{"compound": "Fe₇Pt₂₄", "space_group": "Pm3̄m, no. 221", "method": "DFT (r2SCAN)", "magnetic moment per atom [Bohr magnetons per atom]": 0.77}
{"compound": "Pt3AgSn6", "space_group": "P-3m1", "system": "(10-14) surface", "method": "DFT (r2SCAN)", "E_surf [J/m2]": 0.45}
{"compound": "La₂AuSi₂", "space_group": "C2/m, no. 12", "method": "DFT (r2SCAN)", "maximum magnetic moment on an individual atom [μ_B]": 0.06, "magnetization [T]": 0.00, "spin polarization ratio at the Fermi energy (absolute value) [%]": 0.00}
{"compound": "Ca₃Sc₂Sn₃", "space_group": "P6₃/mcm, no. 193", "method": "DFT (r2SCAN)", "formation energy from the elements [eV/atom]": -0.71}
{"compound": "In2Si2O7", "space_group": "C2/m", "system": "interstitial H", "method": "DFT (r2SCAN)", "remark": "may include the filling of a band", "binding energy of a single interstitial H atom [eV]": -1.61}
{"compound": "chalcopyrite silver aluminium sulfide", "space_group": "I4̄2d, no. 122", "method": "DFT (r2SCAN)", "average volume per atom [Å³/atom]": 21.2, "experiment": "volume = 20.80 Å³/atom (diffraction)"}
{"compound": "KZr₈Ge₈Sb₄Te₄", "space_group": "Cmmm, no. 65", "method": "r2SCAN+rVV10", "shear elastic modulus [GPa]": 35, "Young's modulus (Y) [GPa]": 87}
{"compound": "CoPt₃Cu₂", "space_group": "P4/mmm, no. 123", "system": "neutral vacancy on the Co sublattice", "method": "DFT (r2SCAN)", "M_tot(with vacancy) − M_tot(pristine) [μ_B]": -1.65}
{"compound": "Co₂NiSn₃(221) surface", "space_group": "Cmmm, no. 65", "method": "DFT (r2SCAN)", "E_surf [J/m2]": 1.16}
{"compound": "CsSi₃P₂", "space_group": "C2/m, no. 12", "method": "r2SCAN+rVV10", "average volume per atom [Å³/atom]": 24.3}
{"compound": "CaLuAlO₄", "space_group": "Pnma, no. 62", "method": "hybrid DFT (HSE06)", "average volume per atom [Å³/atom]": 13.8}
{"compound": "Al₇TiV₇BO₂₈", "space_group": "P1, no. 1", "method": "hybrid DFT (HSE06)", "remark": "the magnetic order is undecided", "maximum magnetic moment on an individual atom [μ_B]": 1.43, "magnetization [T]": 0.17, "min(E_non-FM) − E_FM [meV per magnetic atom]": 0.0}
{"compound": "NiTeO₃ (nickel tellurite)", "space_group": "P6₃, no. 173", "method": "r2SCAN+U", "maximum magnetic moment on an individual atom [μ_B]": 1.70, "magnetization [T]": 0.00, "min(E_non-FM) − E_FM [meV per magnetic atom]": -1.7, "experiment": "NiTeO3 (Pnma): ordered moment = 1.88 μB (for Ni, along b, 2.5 K, neutron powder diffraction)"}
{"compound": "Pt2Ti13N12", "space_group": "P-3m1", "system": "(0001) surface", "method": "DFT (r2SCAN)", "E_surf [J/m2]": 1.15}
{"compound": "Sr₂FeHfO₆", "space_group": "C2/m, no. 12", "method": "r2SCAN+rVV10", "mass per unit volume [g/cc]": 6.79, "formation energy ΔE_cp relative to the most competing phases [meV/atom]": 60, "atomisation energy per atom [eV/atom]": 6.23}
{"compound": "GeAs (germanium arsenide)", "space_group": "P1̄, no. 2", "method": "DFT (r2SCAN)", "shear elastic modulus [GPa]": 10, "Young's modulus (Y) [GPa]": 25}
{"compound": "MgPt₃Sn₅", "space_group": "Imm2, no. 44", "method": "DFT (r2SCAN)", "shear elastic modulus [GPa]": 36, "Young's modulus (Y) [GPa]": 97}
{"compound": "Sc₅Th₂Zr₃C₃N₇", "space_group": "Cm, no. 8", "method": "DFT (r2SCAN)", "mass per unit volume [g/cc]": 6.81, "formation energy ΔE_cp relative to the most competing phases [meV/atom]": 105, "atomisation energy per atom [eV/atom]": 6.90, "density of states at the Fermi energy [per eV per atom]": 0.14}
{"compound": "Ba7Sr6Hg(O2)14", "space_group": "P-1", "method": "DFT (r2SCAN)", "magnetic moment per atom [Bohr magnetons per atom]": 0.00}
{"compound": "Ra₃SiO", "space_group": "Pnma, no. 62", "method": "r2SCAN+rVV10", "magnetic moment per atom [Bohr magnetons per atom]": 0.00}
{"compound": "MgMo₂O₇ (magnesium dimolybdate)", "space_group": "P2₁/c, no. 14", "method": "DFT (r2SCAN)", "incompressibility [GPa]": 32}
{"compound": "SrHf(BO₃)₂", "space_group": "P3̄1c, no. 163", "method": "r2SCAN+rVV10", "average volume per atom [Å³/atom]": 12.1}
{"compound": "ordered IrSb₁.₅As₁.₅", "space_group": "R3̄, no. 148", "method": "hybrid DFT (HSE06)", "theoretical band-gap energy [eV]": 0.73}
{"compound": "Y3BiO6", "space_group": "Ia-3", "method": "hybrid DFT (HSE06)", "magnetic moment per atom [Bohr magnetons per atom]": 0.00}